{"formula": "Y2Co4In3", "sg": "P-3m1", "xc": "PET-OMat-S (machine-learned potential)", "average volume per atom [A^3/atom]": 17.8}
{"formula": "rhombohedral Ni3Te4", "sg": "R-3m", "case": "at 10 GPa", "xc": "GGA-PBEsol", "average volume per atom [A^3/atom]": 17.8}
{"formula": "Si3As4", "sg": "P-43m", "xc": "BLYP", "average volume per atom [A^3/atom]": 24.3}
{"formula": "C12H8AgN5S3", "sg": "C2", "xc": "r²SCAN+D3(BJ)", "average volume per atom [A^3/atom]": 12.6}
{"formula": "tetragonal Sn3Pb5O8", "sg": "I4mm", "xc": "GGA-PBEsol", "average volume per atom [A^3/atom]": 18.8}
{"formula": "tetragonal GeTa2C2Sn", "sg": "I-4m2", "xc": "HSE", "average volume per atom [A^3/atom]": 17.4}
{"formula": "tetragonal Ta6ON5", "sg": "I4/mmm", "xc": "rMS-RPBEl", "average volume per atom [A^3/atom]": 12.6}
{"formula": "Co3IrN", "sg": "Pm-3m", "xc": "r²SCAN", "remark": "doubtful", "average volume per atom [A^3/atom]": 10.7}
{"formula": "Ni2In3", "sg": "P-3m1", "xc": "r²SCAN", "average volume per atom [A^3/atom]": 17.6, "expt.": "volume 17.65 Å³/atom (diffraction)"}
{"formula": "orthorhombic Zr2I5Cl", "sg": "Amm2", "xc": "rVV10", "average volume per atom [A^3/atom]": 36.8}
{"formula": "Hf2IrGe2", "sg": "P4/mbm", "xc": "MACE-MPA-0 (machine-learned potential)", "average volume per atom [A^3/atom]": 17.2}
{"formula": "orthorhombic NiPdSi2", "sg": "Pmc21", "xc": "LAK", "average volume per atom [A^3/atom]": 13.7}
{"formula": "orthorhombic Fe7Ni", "sg": "Pmmm", "xc": "HSE", "average volume per atom [A^3/atom]": 12.2}
{"formula": "C20H14N2S6", "sg": "P21/c", "case": "at 3 GPa", "xc": "r²SCAN+D3(BJ)-ATM", "remark": "doubtful: the cell isn't fully relaxed", "average volume per atom [A^3/atom]": 10.2, "expt.": "C20H14N2S6 (P21/c) at ambient pressure: volume 12.11 Å³/atom (271 K, diffraction)"}
{"formula": "monoclinic Hf4Se3S", "sg": "C2", "xc": "SCAN+rVV10", "average volume per atom [A^3/atom]": 18.3}
{"formula": "tetragonal Mg2GeO4", "sg": "I4/mmm", "case": "at 16 GPa", "xc": "rigid-ion Morse (force field)", "average volume per atom [A^3/atom]": 9.6, "expt.": "Mg2GeO4 (Fd-3m) at ambient pressure: volume 10.01 Å³/atom (diffraction)"}
{"formula": "tetragonal Sc2NiAg", "sg": "P4/mmm", "xc": "SevenNet-0 (machine-learned potential)", "average volume per atom [A^3/atom]": 18.2}
{"formula": "PdCu4Ag2In2", "sg": "C2/m", "xc": "PET-OMat-S (machine-learned potential)", "average volume per atom [A^3/atom]": 15.7}
{"formula": "monoclinic C2H12N12O4", "sg": "C2/c", "case": "at 3 GPa", "xc": "r²SCAN+D4", "average volume per atom [A^3/atom]": 8.2, "expt.": "C2H12N12O4 (C2/c) at ambient pressure: volume 9.21 Å³/atom (173 K, diffraction)"}
{"formula": "tetragonal SnHgZn2S4", "sg": "I-42m", "xc": "HSE", "average volume per atom [A^3/atom]": 24.4}
{"formula": "rhombohedral BaLa2PbO6", "sg": "R-3", "xc": "r²SCAN", "average volume per atom [A^3/atom]": 17.9}
{"formula": "orthorhombic Lu9ZnGa2", "sg": "Cmmm", "xc": "PBEsol+U", "average volume per atom [A^3/atom]": 24.1}
{"formula": "monoclinic NiCu6", "sg": "C2/m", "case": "-1.5% uniaxial strain along [010]", "xc": "GFN1-xTB (tight binding)", "average volume per atom [A^3/atom]": 13.6}
{"formula": "monoclinic SO2", "sg": "P21", "case": "at 1.5 GPa", "xc": "r²SCAN+D3(BJ)", "average volume per atom [A^3/atom]": 15.6, "expt.": "SO2 (Aea2) at ambient pressure: volume 18.45 Å³/atom (143 K, diffraction)"}
{"formula": "MgRh5P", "sg": "P4/mmm", "xc": "MS-B86bl", "average volume per atom [A^3/atom]": 14.2}
{"formula": "rhombohedral BaCa2Cu2In2", "sg": "R-3m", "xc": "GGA-PBEsol", "average volume per atom [A^3/atom]": 28.2}
{"formula": "Ni2Se3", "sg": "R-3", "case": "-1% biaxial strain in the (0001) plane", "xc": "PET-MAD-S 1.6 (machine-learned potential)", "average volume per atom [A^3/atom]": 17.3}
{"formula": "tetragonal BaAgPO4", "sg": "P-42c", "xc": "SevenNet-0 (machine-learned potential)", "average volume per atom [A^3/atom]": 20.8}
{"formula": "tetragonal Pb2Mg2SSe3", "sg": "P4mm", "xc": "SG4", "average volume per atom [A^3/atom]": 23.9}
{"formula": "orthorhombic LaIrPd", "sg": "Imma", "xc": "GGA-PBEsol", "average volume per atom [A^3/atom]": 18.8}
{"formula": "trigonal HfNbCGe", "sg": "P-3m1", "xc": "SOGGA", "average volume per atom [A^3/atom]": 14.6}
{"formula": "rhombohedral LaYSbAs", "sg": "R3m", "xc": "r²SCAN", "average volume per atom [A^3/atom]": 29.8}